Simulation summary

* high-temperature V3O5 (C2/c): rev-vdW-DF2 (remark: open d shells are described poorly without a U) volume 10.1 Å³/atom; vs observed: volume 10.17 Å³/atom (diffraction)